## WMoSe4 in Cm
vdW-DF-cx results
volume: 20 Å³/atom

## Sn4AgAu in P2/m
DFT (PBEsol) results
volume: 25 Å³/atom

## AlKCs2Cl6 in Fm-3m
r²SCAN+D3(BJ) results
volume: 29 Å³/atom

## GaInSb2 in R3m
DFT (r2SCAN) results
volume: 32 Å³/atom

## AgCu5 in F-43m
r²SCAN+SOC results
volume: 13 Å³/atom

## PoAlGaS4 in I-4
rVV10+SOC results
volume: 25 Å³/atom

## In5Ga2As7 in R3m
GFN1-xTB (tight binding) results
volume: 26 Å³/atom

## ZnAuY2Si2 in P-6m2
vdW-DF-C09 results
volume: 20 Å³/atom

## SnScMg2 in P4/mmm, ε_biax = +1.2% in the (001) plane
hybrid DFT (HSE06) results
volume: 22 Å³/atom

## La2O2Se in P-3m1, at p = 0.5 GPa
PET-OMat-S (machine-learned potential) results
volume: 21 Å³/atom
measured: La2O2Se (P-3m1) at ambient pressure: volume 20.44 Å³/atom (diffraction)

## TiNbGeC in P-6m2
MS2 results
volume: 14 Å³/atom

## Al4N2PAs in P-42m
DFT (r2SCAN) results
volume: 15 Å³/atom